## ilmenite CoTiO₃, biaxially strained by -3% in the (101̄0) plane
DFT (PBE) results
length of lattice vector c: 13.58 angstrom
mass density: 5.121 g/cm3
average nearest-neighbor distance: 1.899 angstrom
shortest Ti–neighbor distance in the first coordination shell: 1.858 angstrom
maximum first-shell bond length around titanium: 2.121 angstrom
perpendicular strain ε_⊥ along the (101̄0) normal: 3.000 %
measured: unstrained CoTiO3 (R-3): density 4.986 g/cm³ (X-ray); unstrained CoTiO3 (ilmenite type, R-3): a = 5.066, c = 13.918 Å (298 K, X-ray diffraction)

## Mg₂Hg₂SeTe₃ (No. 42)
DFT (PBE) results
directionally averaged hole effective mass (harmonic mean): 0.189 m0

## wurtzite InP
DFT (PBEsol) results
lowest Γ-point phonon frequency excluding acoustic modes (imaginary reported as negative): 51.97 1/cm

## Cd₂ZnS₃ (No. 156)
CHGNet 0.3.0+D3(BJ) (machine-learned potential) results
cell volume per atom: 23.1 Å³/atom

## Tl2CdSnTe4 (I-42m)
DFT (PBE) results
cell volume per atom: 34.5 Å³/atom
measured: volume 32.02 Å³/atom (175 K, diffraction)

## elpasolite Cs₂NaBiF₆, constrained to the Cs₂NaYF₆ lattice
DFT (PBE) results
remark: doubtful
directionally averaged hole effective mass (harmonic mean): 5.540 m0

## ordered Hf₀.₅Zr₁.₅Cu (No. 10)
DFT (PBEsol) results
remark: doubtful: it includes the strain energy of another functional's geometry
heat of formation: -0.14 eV atom⁻¹

## ordered Ta₀.₅Nb₀.₅N (No. 174)
DFT (PBEsol) results
cell volume per atom: 11.2 Å³/atom